With DFT-r2SCAN, we obtain for MoP [P-6m2] a density of states within about 0.2 eV of the Fermi level of 0.372 states/eV per atom and a mean Fermi velocity of 6.395 10⁵ m/s.

With DFT-PBEsol, we obtain for alpha-Hf (under biaxial strain of +2% in the (0001) plane, other dimensions fixed) a density of states within about 0.2 eV of the Fermi level of 0.791 states/eV per atom, a mean Fermi velocity of 4.019 10⁵ m/s, a Drude plasma energy (mean over directions) of 4.237 eV, a Drude plasma energy (in the basal plane) of 4.226 eV, a Drude plasma energy (along c) of 4.260 eV and a resistivity times mean free path, ρλ (mean over directions) of 13.45 10⁻¹⁶ Ω m².

Calculations on AlB2-type TaB2 [P6/mmm] (+1.8% shear strain between [1-100] and [0001]) with DFT-PBEsol yield a density of states within about 0.2 eV of the Fermi level of 0.321 states/eV per atom, a mean Fermi velocity of 8.875 10⁵ m/s, a Drude plasma energy (mean over directions) of 9.153 eV, a resistivity times mean free path, ρλ (mean over directions) of 5.745 10⁻¹⁶ Ω m², an energy relative to the unstrained cell of 2.138 meV/atom and a shear stress of 4.173 GPa.

Calculations on AlB2-type YB$_{2}$ with DFT-PBE yield a density of states within about 0.2 eV of the Fermi level of 0.322 states/eV per atom and a mean Fermi velocity of 6.071 10⁵ m/s.

Calculations on Mo$_{2}$RhAl$_{5}$ [P4/mmm, tetragonal] with revPBE+SOC yield a density of states within about 0.2 eV of the Fermi level of 0.736 states/eV per atom.

Calculations on Ti$_{3}$Ni$_{2}$ [P$\bar{3}$m1, trigonal] (at the lattice parameters of Al$_{3}$Ni$_{2}$) with DFT-PBE yield a density of states within about 0.2 eV of the Fermi level of 1.337 states/eV per atom, a spin polarisation near the Fermi level of 6.46 % and a largest spin moment on one atom of 0.514 μB.

Calculations on rocksalt LaSb with DFT-PBEsol yield a density of states within about 0.2 eV of the Fermi level of 0.150 states/eV per atom, a mean Fermi velocity of 5.075 10⁵ m/s, a shear modulus (Hill average) of 31.05 GPa, a Young's modulus (Hill average) of 78.92 GPa, an elastic constant C11 of 144.0 GPa and an elastic constant C12 of 14.07 GPa.

Calculations on NbRuPtCu [P4mm, tetragonal] (at the lattice parameters of NbRuPtAl) with DFT (LDA) yield a density of states within about 0.2 eV of the Fermi level of 0.946 states/eV per atom and a mean Fermi velocity of 3.783 10⁵ m/s.

With WC, we obtain for CuAl [Pmmn, orthorhombic] (at the lattice parameters of AgAl) a density of states within about 0.2 eV of the Fermi level of 0.341 states/eV per atom and a mean Fermi velocity of 7.748 10⁵ m/s.

Calculations on TaSiC$_{2}$ [P$\bar{4}$m2, tetragonal] with vdW-DF-cx yield a density of states within about 0.2 eV of the Fermi level of 0.242 states/eV per atom.

With DFT (LDA), we obtain for Be [P6$_{3}$/mmc, hexagonal] (pressurized to 4.5 GPa) a density of states within about 0.2 eV of the Fermi level of 0.049 states/eV per atom.

With DFT-PBE, we obtain for fluorite-type PtAl$_{2}$ [Fm$\bar{3}$m, cubic] a density of states within about 0.2 eV of the Fermi level of 0.397 states/eV per atom and a mean Fermi velocity of 9.954 10⁵ m/s.

With DFT-PBE, we obtain for Ti [Fm-3m] (at 12 GPa) a density of states within about 0.2 eV of the Fermi level of 1.541 states/eV per atom, a mean Fermi velocity of 3.805 10⁵ m/s, a Drude plasma energy (mean over directions) of 6.403 eV and a resistivity times mean free path, ρλ (mean over directions) of 4.965 10⁻¹⁶ Ω m². When Ti (P63/mmc) at ambient pressure is measured, the plasma energy is 2.52 eV (Drude fit by eye to infrared optical constants).

With DFT-PBEsol, we obtain for SrZn2Sb2 [P-3m1] a density of states within about 0.2 eV of the Fermi level of 0.042 states/eV per atom.

With DFT (LDA), we obtain for ScAu [Pm$\bar{3}$m, cubic] a density of states within about 0.2 eV of the Fermi level of 0.782 states/eV per atom and a mean Fermi velocity of 5.115 10⁵ m/s.

Calculations on B32 LiZn with DFT-r2SCAN yield a density of states within about 0.2 eV of the Fermi level of 0.288 states/eV per atom and a mean Fermi velocity of 10.76 10⁵ m/s.